Calculated properties

| compound | space group | theory | formation energy per atom [eV atom⁻¹] | experimental value |
|---|---|---|---|---|
| ZnTa2O6 | P-31m | r2SCAN | -2.70 | - |
| SrAl2B2O7 | Cmcm | r2SCAN | -3.07 | - |
| Ag2BiSbO6 | R3 | r2SCAN | -0.89 | - |
| Li5Pt2 | Cmmm | PBE | -0.45 | - |
| LiBeAlO3 | P6_3mc | r2SCAN | -2.95 | - |
| TaReO6 | R3 | r2SCAN | -2.26 | - |
| LiPd | P-6m2 | PBE | -0.44 | - |
| MgInRhO4 | Imma | r2SCAN | -1.80 | - |
| CsSnCl3 | Pnma | r2SCAN+rVV10 | -1.72 | - |
| ZrP2S7 | Fddd | r2SCAN+rVV10 | -0.74 | - |
| Ca5Pd2Si | I4/mcm | r2SCAN | -0.56 | - |
| La7Sn3C2 | I4/mmm | r2SCAN | -0.67 | - |
| KBi2F7 | R-3m | r2SCAN | -2.69 | - |
| La2Be2GeO7 | P-421m | r2SCAN | -3.10 | - |
| LaBi2O4Cl | P4/mmm | r2SCAN+D4 | -2.23 | - |
| Er2Ni2I | Cmmm | r2SCAN | -0.57 | - |
| fcc ScH2 | - | r2SCAN+rVV10 | -0.78 | formation enthalpy -201 kJ/mol |
| Y3AsO6 | P-1 | r2SCAN+rVV10 | -3.22 | - |
| Mo4ReP5 | Amm2 | r2SCAN | -0.61 | - |
| SrPt2 | Fd-3m | r2SCAN | -0.95 | - |
| KI | Cmcm | r2SCAN+rVV10 | -1.66 | KI (Fm-3m): formation enthalpy -327.7 kJ/mol (298 K, thermochemical tables) |
| LiSi2N3 | Cmc2_1 | r2SCAN | -1.32 | - |
| hexagonal YAlO3 | P63/mmc | r2SCAN | -3.53 | YAlO3 (perovskite, Pnma): formation enthalpy -1813.4 kJ/mol (298 K) |
| ZrNbSn | I4/mmm | r2SCAN | -0.47 | - |
| CsAu(IO3)4 | I-4 | r2SCAN | -0.38 | - |
| Hg2Cd3 | P-3m1 | r2SCAN+rVV10 | 0.03 | - |
| MgAlH5 | C222_1 | r2SCAN | -0.14 | - |
| CaNiGe3 | I4mm | r2SCAN+rVV10 | -0.46 | - |
| Cs20K6Si6O25 | R3 | r2SCAN | -2.06 | - |
| Heusler Co2TaSn | - | r2SCAN | -0.10 | - |
| Ni4BiSb3 | Pmm2 | r2SCAN | -0.18 | - |
| NiSi3As | P-3m1 | r2SCAN | -0.24 | - |